ReO3-type AlF3 by vdW-DF-cx (remark: doubtful) -> directionally averaged hole effective mass (harmonic mean) 2.734 m0
rock-salt CV by DFT-LDA -> average volume per atom 9 Å3/atom [lab value: volume 9.14 Å³/atom (diffraction)]
GaAl3P2Sb2 [P-4m2] by GGA-PBE -> lattice constant a 4.152 Å, length of lattice vector c 11.64 Å, crystal density 3.773 g cm⁻³, average nearest-neighbour interatomic distance 2.512 Å, minimum distance from Al to its nearest neighbors 2.439 Å, longest Al–neighbour distance in the first coordination sphere 2.643 Å
hexagonal BaS3Ta [#194] by PET-OMAD-S (machine-learned potential) -> average volume per atom 23 Å3/atom [lab value: volume 23.31 Å³/atom (diffraction)]
Sc4InN5 [R-3m], +3% biaxial strain in the (0001) plane by r2SCAN meta-GGA -> effective mass of electrons 0.44 m0
tetragonal ordered Hf0.5Ti0.5N [#129] by MACE-MPA-0 (machine-learned potential) -> formation energy -1.8 eV/atom
rhombohedral FeNi3 [#166], -1.2% [0001] uniaxial strain by GGA-PBEsol -> avg. transverse strain εT 0.266 %
trigonal CoGaNa2O4 [#164], at 10 gigapascals by MACE-MPA-0 (machine-learned potential) -> average volume per atom 10 Å3/atom
hexagonal MoSeTe [#186], under biaxial strain of +0.5% in the (0001) plane by PBE+D2 -> energy difference ΔE with respect to the unstrained lattice 0.663 meV per atom, ⟨σ∥⟩ (tension positive) 0.924 GPa
GeO, 2D slab by r2SCAN meta-GGA -> IP 6.0 eV
Fe5Co4Pd [P4/mmm] by SevenNet-0 (machine-learned potential) (remark: doubtful: it relaxed to a cell whose proportions differ from the given one's by over 8%) -> formation energy 0.0 eV/atom
zinc-blende BP by HSE06@PBE -> computed band-gap energy 2.0 eV [lab value: band gap 2.0 eV (zinc blende)]
monoclinic GeO7Sc2Si [#8] by SevenNet-0+D3(BJ) (machine-learned potential) -> bulk elastic modulus 140 GPa
ZnFeO2 [P4/mmm] by GGA-PBEsol -> lattice constant a 2.983 Å, length of lattice vector c 4.382 Å, crystal density 6.526 g cm⁻³, average nearest-neighbour interatomic distance 2.109 Å
tetragonal AgAu2 [#139] by GGA-PBEsol -> crystal density 16.32 g cm⁻³, average nearest-neighbour interatomic distance 2.876 Å, lattice constant a 2.886 Å, length of lattice vector c 12.27 Å, average of the 12 shortest interatomic distances from the Au site 2.892 Å
zinc-blende SZn [#216], -0.5% [110] uniaxial strain by WC -> computed minimum direct band gap 2.261 eV [lab value: unstrained SZn (cubic, F-43m): band gap 3.68 eV (298 K)]